Tl2UO2(TeO3)2 (P21/c): theory against experiment

### Volume
| source | value | notes |
|---|---|---|
| experiment | 18.07 Å³/atom | 193 K, diffraction |
| r2SCAN+rVV10 | 17.65 Å³/atom | calculated |